With PBE0@PBE, we obtain for Zn2STe (P3m1, no. 156) (at 2 GPa) a calculated band-gap energy of 1.9 eV. As measured, ZnS0.5Te0.5 (alloy) at ambient pressure has a band gap of 2.36 eV.
With LAK, we obtain for CsCl-type IrAl a calculated band-gap energy of 0.0 eV.
Calculations on α-GeTe (R3m) (+1% biaxial strain in the (11-20) plane) with PBE0@PBE yield a calculated band-gap energy of 1.1 eV. As measured, unstrained GeTe (distorted rock salt, R3m) has a band gap of 0.6 eV.
With LDA, we obtain for NbFeSb (F-43m) (at 3 GPa) a calculated band-gap energy of 0.5 eV. As measured, NbFeSb (F-43m) at ambient pressure has a band gap of 0.51 eV (at an unstated temperature, from high-temperature transport measurements).
With PBEsol, we obtain for ScInN2 (P-4m2) a calculated band-gap energy of 1.2 eV.
Calculations on NaMgAs (P4/nmm) (+1% biaxial strain in the (001) plane) with PBEsol yield a calculated band-gap energy of 1.0 eV.
Calculations on 3C-aluminium nitride with PBE yield a calculated band-gap energy of 3.3 eV. Experimentally, it has a band gap of 5.4 eV (zincblende, 0 K).
Calculations on NiCuAl3 (P3m1, no. 156) with PW91 yield a calculated band-gap energy of 0.0 eV.
Calculations on CaBr2 (calcium dibromide) (Fm-3m, no. 225) with TPSS yield a calculated band-gap energy of 4.1 eV.
Calculations on rock-salt CaSe (Fm-3m) (-1% biaxial strain in the (001) plane) with PBEsol yield a calculated band-gap energy of 1.8 eV. Measurements on unstrained CaSe (NaCl type, Fm-3m) find a band gap of 3.85 eV (single crystal, 2 K, indirect, X conduction band to Gamma valence band).
With HSE03, we obtain for zinc-blende CdTe (F-43m) a calculated band-gap energy of 1.3 eV. Measurements on it find a band gap of 1.4 eV (p-type electrode).
Calculations on C (Fd-3m) (-0.8% uniaxial strain along [001]) with PBE0@PBE yield a calculated band-gap energy of 5.7 eV. In the lab, unstrained C (diamond, Fd-3m) shows a band gap of 5.5 eV (298 K).
With HSE06@PBE, we obtain for zinc-blende indium monophosphide (-0.75% isotropic strain within the (001) plane) a calculated band-gap energy of 1.3 eV. In the lab, unstrained InP (F-43m) shows a band gap of 1.35 eV (300 K).
With PBE+SOC, we obtain for cubic Laves phase LaAl2 (Fd-3m) a calculated band-gap energy of 0.0 eV. Experimentally, it has a band gap of 0 eV (a metal, no gap).
Calculations on zinc-blende cadmium monosulfide (F-43m, no. 216) (+1.5% isotropic strain within the (110) plane) with r²SCAN yield a calculated band-gap energy of 1.5 eV. In experiments on unstrained CdS (zincblende, F-43m), the band gap is 2.4 eV (300 K, direct).
Calculations on elemental gallium-I ([010], [001] shear strain component = +5.4%) with r²SCAN yield a calculated band-gap energy of 0.0 eV. As measured, unstrained Ga (Cmce) has a band gap of 0 eV (a metal, no gap).